Computed values

crystal & space group & system & theory & result & lab value \\
\hline
Ta2Ru & I4/mcm & - & DFT (r2SCAN) & formation enthalpy -0.1 eV/atom & - \\
rhombohedral Ti$_4$C$_3$ & R3m & - & DFT (r2SCAN) & cell volume per atom 12 A^3/atom & - \\
rhombohedral PdRh & R$\bar{3}$m & - & hybrid DFT (HSE06) & computed energy gap 0.0 eV & - \\
tetragonal ZrSiO$_4$ & I4$_1$/amd & +1% (110) biaxial strain & hybrid DFT (HSE06) & computed energy gap 6.4 eV & unstrained ZrSiO4 (I41/amd): band gap = 7.1 eV (estimate from synchrotron-excited luminescence spectra) \\